Q: What does SevenNet-0 (machine-learned potential) give for Fe2CoPdNi4 (Pmmm)?
A: The V/N is 12 Å³/atom.

Task: estimate the PET-OMAD-S (machine-learned potential) result for cupric oxide (CuO) (P42/mmc) (-0.75% uniaxial strain along [001]).
Answer: V/N 11 Å³/atom
Experimentally, unstrained CuO (C2/c) has a volume of 10.11 Å³/atom (diffraction).

Task: estimate the rev-vdW-DF2 result for ordered NiGe0.5Si0.5 (Pmc21) (-1.2% biaxial strain in the (001) plane).
Answer: V/N 13 Å³/atom

Q: What does optB88-vdW give for NbPtSe2Te2 (P2/m)?
A: The V/N is 27 Å³/atom.

Task: estimate the Stillinger-Weber (force field) result for Zn3SSe2 (P3m1).
Answer: V/N 22 Å³/atom

Q: What does vdW-DF-cx give for InCu2Sb (P-6m2)?
A: The V/N is 19 Å³/atom.

Task: estimate the PET-OMat-S (machine-learned potential) result for Ag3Cu3Sb2 (Pmm2).
Answer: V/N 18 Å³/atom

Q: What does MEAM (force field) give for TiAl (P-6m2)?
A: The V/N is 17 Å³/atom.

Task: estimate the revPBE result for gallium arsenide (GaAs).
Answer: V/N 24 Å³/atom
Experiment gives GaAs (F-43m) a volume of 22.59 Å³/atom (diffraction).

Q: What does DFT-PBEsol give for paraelectric hexagonal YMnO3 (P63/mmc) (spins alternating (0001) planes)?
A: The V/N is 12 Å³/atom.
In the lab, YMnO3 (P63cm) shows a volume of 12.37 Å³/atom (180 K, diffraction).

Task: estimate the DFT-PBEsol result for HfSi2N4 (R3m).
Answer: V/N 10 Å³/atom

Task: estimate the DFT-PBEsol result for Li4PCl (R-3m) (+2% biaxial strain in the (0001) plane).
Answer: V/N 19 Å³/atom

Q: What does DFT (LDA) give for ordered CdSe0.75Te0.25 (P3m1)?
A: The V/N is 29 Å³/atom.

Q: What does DFT-PBEsol give for SrPbHf2O6 (Amm2) (-1.6% uniaxial strain along [010])?
A: The V/N is 14 Å³/atom.

Q: What does PET-OMat-S (machine-learned potential) give for IrNi5Cu2Al8 (Cmmm)?
A: The V/N is 13 Å³/atom.

Task: estimate the DFT-PBEsol result for delta-WN (P-6m2) (+3% biaxial strain in the (0001) plane).
Answer: V/N 10 Å³/atom
Measurements on unstrained WN (P-6m2) find a volume of 10.23 Å³/atom (diffraction).